NiCoO2F [P-1]; HSE06; calculated E_gap 3.48 eV
δ-tantalum oxide nitride; HSE06; calculated Eg (direct) 3.07 eV [measured: TaON (C2/m): smallest direct gap 2.59 eV (powder, optical)]